Computed values

zinc-blende CdS in F-43m, +1.5% uniaxial strain along [111] / GGA-PBEsol / volume per atom: 25.0 Å^3/atom; vs experiment: unstrained CdS (F-43m): volume = 24.81 Å³/atom (diffraction)
Cu$_2$BaGeSe$_4$ in No. 23, -0.75% biaxial strain in the (001) plane / LDA / volume per atom: 23.7 Å^3/atom
CuLiAuPSe$_4$ in No. 82 / GGA-PBEsol / volume per atom: 21.8 Å^3/atom
Zn$_4$HgTe$_5$ in No. 160, +1.5% uniaxial strain along [1-100] / Stillinger-Weber (force field) / volume per atom: 29.5 Å^3/atom
In$_2$B$_4$As$_3$Bi$_3$ in No. 156 / HSE / volume per atom: 21.7 Å^3/atom
PdNbHf in No. 129 / SCAN / volume per atom: 17.9 Å^3/atom
Ba2Sc2Ag2Te5Se in Amm2 / r2SCAN+D3(BJ)-ATM / volume per atom: 29.4 Å^3/atom
Au2HgSiS3Se in Cm / HSE / volume per atom: 25.1 Å^3/atom